Computed values

Calculations on InAuS2 in R-3m, rhombohedral with MACE-MPA-0 (machine-learned potential) yield an average volume per atom of 24.8 Å³ per atom.

With r²SCAN, we obtain for ordered Ba2AsCl0.5Br0.5 in P2/m, monoclinic an average volume per atom of 37.9 Å³ per atom.

With MACE-MPA-0 (machine-learned potential), we obtain for HfNbCGa in P63mc, hexagonal an elastic tensor component C44 of 104.9 GPa, a Poisson's ratio (Hill) of 0.259, a longitudinal wave speed c_L in a polycrystal of 5.293 km s⁻¹, a polycrystalline shear wave velocity of 3.018 km s⁻¹ and a Debye temperature from elastic constants of 399.6 K.

Calculations on Si2Se3O in C2, monoclinic with r²SCAN yield an average bond length from O to its 2 closest atoms of 1.647 angstrom and an average bond length from Se to its 2 closest atoms of 2.279 angstrom.

Calculations on Ge3S2SeTe3 in R3 (on the lattice of Hf3S2SeTe3) with rVV10 yield a DOS near E_F (about ±0.2 eV) of 0.600 states/eV per atom.

Calculations on Bi2Pt in Fm-3m with PBEsol yield a bulk modulus of 98 GPa.

With PET-OMat-S (machine-learned potential), we obtain for Al2Cs2P2S in C2/m, monoclinic (-2% isotropic strain within the (001) plane) an average volume per atom of 28.0 Å³ per atom.

With SOGGA, we obtain for WNb2CN2 in Amm2, orthorhombic a DOS near E_F (about ±0.2 eV) of 0.181 states/eV per atom.

Calculations on YZn2Si2 in P4/mmm, tetragonal with HSE12 yield a computed band gap of 0.00 eV.

With TM, we obtain for Cd2AgSc in Fm-3m, cubic (+1.6% (111) biaxial strain, out-of-plane dimension fixed) a DOS near E_F (about ±0.2 eV) of 0.451 states/eV per atom, an average electron speed at the Fermi level of 5.571 10⁵ m/s, an elastic strain energy of 5.391 meV per atom and a mean in-plane stress (negative in compression) of 3.195 GPa.

With LDA, we obtain for Cd2Hg2SeS3 in C2 a softest optical mode frequency at q = 0 (negative if unstable) of 29.67 cm⁻¹.

Calculations on Li4ZnN2 in R-3m with LDA yield an average volume per atom of 9.8 Å³ per atom.

Calculations on Co3Fe2Ge in P-3m1, trigonal with TM yield a DOS near E_F (about ±0.2 eV) of 0.661 states/eV per atom, an electron spin polarization in an energy window around E_F of -47.34 % and a maximum site-projected spin moment of 2.869 Bohr magnetons.

In the lab, CuO (C2/c) shows a volume of 10.13 Å³/atom (diffraction). With HSE06, we obtain for CuO in P3m1, trigonal (remark: doubtful: a missing or small moment may come from starting with too little spin, or none) an average volume per atom of 11.2 Å³ per atom.

With r2SCAN+SOC, we obtain for Pt3IrMo4 in Amm2, orthorhombic a DOS near E_F (about ±0.2 eV) of 0.554 states/eV per atom.

Calculations on CsH2P in Amm2, orthorhombic with AFQMC yield a cohesive energy E_c of 2.624 eV per atom.

With r²SCAN, we obtain for BaLi4P2 in R-3m, rhombohedral (lattice fixed to that of Li4BaAs2) a mean nearest-neighbour distance of 2.710 angstrom and a mean distance between the phosphorus site and the 7 closest atoms of 2.694 angstrom.

Calculations on MnSi2 in P6422, hexagonal with PBEsol+DMFT yield a largest persistent d-electron local moment in the paramagnet of 0.648 Bohr magnetons, a largest equal-time local magnetic moment of any d shell of 1.921 Bohr magnetons and an effective mass enhancement of 1.780.

Calculations on PbSn2C in I-42d, tetragonal with LDA yield an average volume per atom of 23.1 Å³ per atom.

With r²SCAN, we obtain for NbPtAl2 in P4/mmm (+1.5% uniaxial strain along [001]) (remark: doubtful) an elastic strain energy of 0.276 meV per atom.

Calculations on wurtzite-stannite ZnAg2SiS4 with PBEsol yield a formation energy per atom of -0.51 eV per atom.

With BEEF-vdW, we obtain for Ir7Ni in Fm-3m, cubic a bulk modulus of 306 GPa.

Calculations on ordered Mg0.25Zn0.75Te0.25S0.5Se0.25 in Amm2, orthorhombic with DD-r2SCANH+SOC yield a computed band gap of 2.10 eV.

Calculations on Zn3V2Nb in C2/m, monoclinic with PBEsol yield a softest optical mode frequency at q = 0 (negative if unstable) of 145.6 cm⁻¹.